DFT results

| Compound | Case | Theory | E_vac − E_VBM [eV] | experiment |
|---|---|---|---|---|
| potassium chloride | (0 0 1) slab, 18.7 Å film | PBE0@PBE | 7.7 | KCl (Fm-3m): ionisation energy = 8.6 eV (slow-electron absorption) |